Simulation summary

| formula | symmetry | system | functional | remark | result | experiment |
|---|---|---|---|---|---|---|
| Ca1 I4 Sr1 | P2/m, no. 10 | biaxially strained by +1% in the (100) plane | SevenNet-0+D3(BJ) (machine-learned potential) | - | volume 42.0 Å³ per atom | - |
| Ca1 F6 He2 Sn1 | Fm-3m, no. 225 | - | MS2 | doubtful: it includes the strain energy of another functional's geometry | formation energy -2.41 eV per atom | - |
| Hf1 Nb2 Se8 Ti1 | C2/m, no. 12 | - | rev-vdW-DF2 | - | density of states within about 0.4 eV of the Fermi level 0.519 states/eV per atom | - |
| Mg2 S1 Se1 | R-3m, no. 166 | +1% biaxial (0001) strain at constant perpendicular cell length | r²SCAN | - | calculated band gap 2.64 eV | - |
| Ca2 Cd1 Si1 | Fm-3m, no. 225 | - | r²SCAN | - | volume 24.9 Å³ per atom | - |
| VB2 (vanadium diboride) | R-3m, no. 166 | -0.8% uniaxial deformation along [0001] | WC | - | density of states within about 0.2 eV of the Fermi level 0.195 states/eV per atom | - |
| Cd4 Se1 Te4 Zn1 | I-4m2, no. 119 | - | r²SCAN | without LO-TO splitting | highest zone-center phonon 182 cm⁻¹ | - |
| Au4 Mn1 | C2/m, no. 12 | - | r²SCAN | not the ground state | calculated band gap 0.00 eV | - |
| As1 Lu1 O1 Zn1 | R-3m, no. 166 | - | HSE | - | calculated smallest direct gap 1.165 eV | - |
| ScSnIO6 | P312 | -1.2% biaxial strain in the (0001) plane | r²SCAN | - | energy relative to the unstrained cell 3.134 meV/atom; mean in-plane stress, positive in tension -2.956 GPa | - |
| Ge1 S2 Sn1 | Pm, no. 6 | - | rVV10 | without LO-TO splitting | highest zone-center phonon 258 cm⁻¹ | - |
| Ba2 Br1 I3 | P-4m2, no. 115 | - | PBEsol+D3 | - | volume 42.9 Å³ per atom | - |
| As1 Ga3 P2 | Imm2, no. 44 | - | r²SCAN | - | bulk modulus 84 GPa | - |
| BaTa2O6 (barium metatantalate) | Pbam, no. 55 | - | HSE | - | volume 13.9 Å³ per atom | - |
| Lu2 O6 W1 | I-42m, no. 121 | - | PET-MAD-S 1.6 (machine-learned potential) | - | volume 13.5 Å³ per atom | Lu2 O6 W1 (P2/c): volume = 11.96 Å³/atom (300 K, diffraction) |
| TaP4 | C2/c | - | PET-MAD-S 1.6 (machine-learned potential) | - | lowest optical phonon at the zone centre (negative if imaginary) 119.1 cm⁻¹ | - |
| Y2O3 (yttria) | Pbcn, no. 60 | P = 10 GPa | r²SCAN | - | static dielectric constant 16.8 | Y2O3 (Ia-3) at ambient pressure: static permittivity = 15 (approximate value) |
| As4 B1 In4 Sb1 | R3m, no. 160 | - | r²SCAN | without LO-TO splitting | highest zone-center phonon 586 cm⁻¹ | - |
| S1 Te3 Zn4 | Pmm2, no. 25 | - | r2SCAN+D3(BJ)-ATM | - | formation energy -0.63 eV per atom | - |
| Al1 B1 Ga1 P3 | Imm2, no. 44 | - | GGA-PBEsol | doubtful | mean electronic relative permittivity 10.33; long-wavelength refractive index (mean over directions) 3.214 | - |
| Bi1 La6 S12 | R-3, no. 148 | - | HSE | - | calculated band gap 0.00 eV | - |
| As1 Br6 Li2 Na1 | R-3, no. 148 | - | PET-OMat-S (machine-learned potential) | - | volume 28.2 Å³ per atom | - |
| Al1 Nb1 W1 | Fmm2, no. 42 | - | HSE | - | density of states within about 0.2 eV of the Fermi level 0.272 states/eV per atom | - |
| Al4SbBi3 | P-43m | - | r²SCAN | without LO-TO splitting | highest zone-center phonon 325 cm⁻¹ | - |
| RbYSe2 | R3m | - | SG4 | - | volume 29.8 Å³ per atom | - |
| Cs3 F2 H1 | P-3m1, no. 164 | - | GGA-PBEsol | - | volume 27.6 Å³ per atom | - |
| Ge1 Li2 Te4 Zn1 | I-4, no. 82 | - | GGA-PBEsol | - | electron effective mass 0.54 electron masses | - |
| Mn2 Nb1 Ta3 | Fmm2, no. 42 | - | GGA-PBEsol | - | density of states within about 0.4 eV of the Fermi level 1.220 states/eV per atom; shear modulus (Hill average) 37.97 GPa; Young's modulus (Hill average) 107.7 GPa; highest zone-centre vibration of the computed cell 265.2 cm⁻¹; energy of mixing from Nb2Mn and Ta2Mn in the I4/mcm structure -1.134 meV/atom; Poisson's ratio (Hill average) 0.419 | - |
| Ag2 K1 Mg2 Rb1 Te4 | C222, no. 21 | - | GGA-PBEsol | - | formation energy -0.75 eV per atom | - |
| Zn4S2SeTe | Amm2 | - | PBEsol+D3(BJ) | without LO-TO splitting | highest zone-center phonon 334 cm⁻¹ | - |
| AuAgCl6 | R-3 | -1.5% biaxial strain in the (0001) plane | GGA-PBEsol | - | lowest optical phonon at the zone centre (negative if imaginary) 56.71 cm⁻¹ | - |
| Sc3HfTa2P6 | C2/m | - | N12 | - | density of states within about 0.4 eV of the Fermi level 0.359 states/eV per atom | - |